Simulation summary

SiSn in P63mc was studied in HSEsol, where its calculated direct band gap equals 0.711 eV.
Al₂NP in P3m1, No. 156 (-1% biaxial strain in the (0001) plane) was studied in B3LYP, where its calculated direct band gap equals 0.853 eV.
W2Mo2Se7Te in Cm (+1.5% biaxial strain in the (100) plane) was studied in HSE06@PBE, where its calculated direct band gap equals 1.477 eV.
When unstrained SiC (3C, F-43m) is measured, the smallest direct gap is 5.8 eV (X5v-X1c critical point transition, assigned with band calculation, reflectivity). Within PBE0@PBE, 6H-silicon carbide in P6₃mc, No. 186 (+2.4% biaxial strain in the (11-20) plane) is found to have a calculated direct band gap of 4.668 eV.
In experiments on GaS (3-layer polytype, R-3m), the band gap is 2.55 eV (film, room-temperature photoluminescence). gallium(II) sulfide in R-3m, No. 166 (-2% uniaxial strain along [1-100]) was studied in HSE06@PBE, where its calculated direct band gap equals 2.426 eV.
When NaF (Fm-3m) is measured, the band gap is 11.5 eV (approximate value). rock-salt sodium fluoride was studied in GW (G0W0 from PBE), where its calculated direct band gap equals 10.28 eV.
Within HSE06@PBE, HfGeTe₄ in Cmc2₁, No. 36 is found to have a calculated direct band gap of 0.589 eV.
Within vdW-DF-cx, ordered Cd₀.₆₂₅Zn₀.₃₇₅S₀.₁₂₅Se₀.₈₇₅ in R3m, No. 160 (-2.4% biaxial strain in the (0001) plane) is found to have a calculated direct band gap of 0.621 eV.
cesium dichloroiodide in R-3m, No. 166 (+3% shear strain between [0001] and [1-100]) was studied in PBE0@PBE, where its calculated direct band gap equals 4.375 eV.
SnTiO₄ in F-43m, No. 216 was studied in AM05, where its calculated direct band gap equals 3.897 eV.
When HgS (red HgS, P3121) is measured, the band gap is 2.1 eV. Within HSE, wurtzite mercury sulfide in P6₃mc, No. 186 is found to have a calculated direct band gap of 0.153 eV.
Measurements on Ba0.5Sr0.5TiO3 (alloy, Pm-3m) find a smallest direct gap of 3.96 eV (film, optical transmittance). Within GLLB-SC, ordered Ba₀.₅Sr₀.₅TiO₃ in R3m, No. 160 (-3% biaxial strain in the (0001) plane) is found to have a calculated direct band gap of 4.232 eV.
NaLuO₂ in I4₁/amd, No. 141 was studied in HSE06@PBE, where its calculated direct band gap equals 5.880 eV.
As measured, unstrained NaTaO3 (perovskite, Pnma) has a band gap of 4.0 eV (approximate). cubic sodium tantalate (+3% uniaxial strain along [001]) was studied in HSE, where its calculated direct band gap equals 4.298 eV.
GaSc₃O₆ in R3, No. 146 was studied in HSE, where its calculated direct band gap equals 6.275 eV.
lithium tungstate in Fd-3m, No. 227 (+2.4% biaxial strain in the (001) plane, other dimensions held) was studied in revPBE, where its calculated direct band gap equals 4.685 eV.